DFT results

Formula; Symmetry; System; experiment; Theory; Remark; Result
tetragonal FeMn3Ti4; I4/mmm, No. 139; I4/mmm atomic arrangement with 42% mixed pairs; -; r²SCAN; -; volume 12.9 Å³ per atom
tetragonal CuK5O2Te; P4/mmm, No. 123; -; -; r²SCAN; -; computed band gap 1.44 eV
hexagonal Ni5Zn; P-62m, No. 189; -; -; HSE; doubtful: it includes the strain energy of another functional's geometry; energy of formation -0.04 eV per atom
rhombohedral ordered Ba3Mo0.5W0.5O6; R-3, No. 148; +2% biaxial strain in (10-10), no Poisson relaxation; -; TPSS; -; computed band gap 2.75 eV
trigonal NbTa5; P-3m1, No. 164; +1.5% [0001] uniaxial strain; -; vdW-DF3-opt1; -; density of states within about 0.2 eV of the Fermi level 1.343 states/eV per atom
LaSb; P4/mmm; -; LaSb (Fm-3m): formation enthalpy = -261.1 kJ/mol (300 K, direct-reaction isoperibol calorimetry); vdW-DF; doubtful: it includes the strain energy of another functional's geometry; energy of formation -0.97 eV per atom
trigonal CuF6GeRb; P312, No. 149; -; -; r²SCAN; -; lowest optical phonon at the zone centre (negative if imaginary) -43.56 cm⁻¹
tetragonal CuIr4NiW2; P4/nmm, No. 129; (001) plane strained biaxially by +1.5%; -; r²SCAN; -; "lattice constant a 3.950 Å; lattice constant c 14.45 Å; density 18.55 g/cm³; mean distance to the nearest neighbour 2.674 Å; shortest distance from Ni to its first shell of neighbours 2.672 Å; longest distance from Ni to its first shell of neighbours 2.793 Å"
monoclinic ordered GdTa0.5Nb0.5O4; P2, No. 3; -; -; HSE03; -; net moment 1.17 μB per atom
NaH3NBr; P21; -; -; MACE-MPA-0+D3(BJ) (machine-learned potential); -; bulk modulus 18 GPa
W4CuAgGa2; Pm; +3% biaxial strain in the (001) plane; -; r²SCAN+SOC; -; density of states within about 0.2 eV of the Fermi level 0.400 states/eV per atom
YGe2; Cmcm; -; -; r²SCAN; -; energy of formation -0.67 eV per atom
tetragonal ordered Ba0.5Sr0.5Co2P4; P4/mmm, No. 123; +3% biaxial strain in (001), no Poisson relaxation; -; optB86b-vdW; doubtful; energy relative to the unstrained cell 22.33 meV/atom
FeNi2Ga; P4/mmm; -; -; HSE; -; "density of states within about 0.2 eV of the Fermi level 0.235 states/eV per atom; spin polarisation near the Fermi level 8.17 %; largest spin moment on one atom 3.201 μB"
rhombohedral CIN; R3m, No. 160; -; -; rVV10; -; "shear modulus (Hill average) 8.22 GPa; Young's modulus (Hill average) 20.84 GPa; elastic constant C11 15.30 GPa; elastic constant C12 5.67 GPa; elastic constant C13 2.67 GPa"
Ba2LaIrO6; C2/m; +0.5% biaxial strain in the (001) plane; -; CHGNet 0.3.0 (machine-learned potential); -; "energy relative to the unstrained cell -0.001 meV/atom; mean in-plane stress, positive in tension 0.164 GPa"